Computed values

We ran HSE06@PBE on Zn2CaAs2 (P-3m1, trigonal) and found that its calculated bandgap energy is 1.07 eV. We ran DFT (LDA) on a (1 0 0)-oriented ordered Mg0.6Zn0.4O surface (C2/m, monoclinic) (t_film = 13.0 Å) and found that its calculated bandgap energy is 0.29 eV. When a (11-20)-oriented GaInPAs surface (R3m, rhombohedral) (t_film = 6.1 Å) is calculated with DFT-HSE06, the calculated bandgap energy is 0.88 eV. When a (0 0 1)-oriented ordered W0.6Mo0.4Si2 surface (Fmmm, orthorhombic) (t_film = 11.3 Å) is calculated with DFT-PBEsol, the calculated bandgap energy is 0.00 eV. We ran r2SCAN+D3(BJ) on a nanosheet of Mg3Br5Cl and found that its calculated bandgap energy is 5.90 eV. We ran DFT-HSE06 on a (1 0 0)-oriented Al2CO surface (Ima2, orthorhombic) (t_film = 7.9 Å) and found that its calculated bandgap energy is 1.15 eV. We ran DFT-PBE on a (1 0 0)-oriented BiCuOTe surface (P4/nmm, tetragonal) (t_film = 4.0 Å) and found that its calculated bandgap energy is 0.00 eV. Experiment gives bulk BiCuOTe (P4/nmm) a band gap of 0.4 eV (approximate value). We ran DFT (LDA) on a sheet of β-GaS (P63/mmc) (3 layers) and found that its calculated bandgap energy is 1.75 eV. In experiments on GaS (hexagonal layered, P63/mmc), the optical gap is 3.02 eV (few layers, film, 2 layers, UV-visible absorption spectroscopy). When a nanosheet of AlB3N4 is calculated with DFT-PBEsol, the calculated bandgap energy is 4.19 eV. We ran GW (G₀W₀@PBEsol) on AlGaInScN4 (P2/m, monoclinic) and found that its calculated bandgap energy is 2.64 eV. When trigonal Y2O2S is calculated with DFT-PBE, the calculated bandgap energy is 3.00 eV. In experiments on it, the band gap is 4.6 eV. We ran DFT-PBE on NbTaY2O8 (C2, monoclinic) and found that its calculated bandgap energy is 3.66 eV.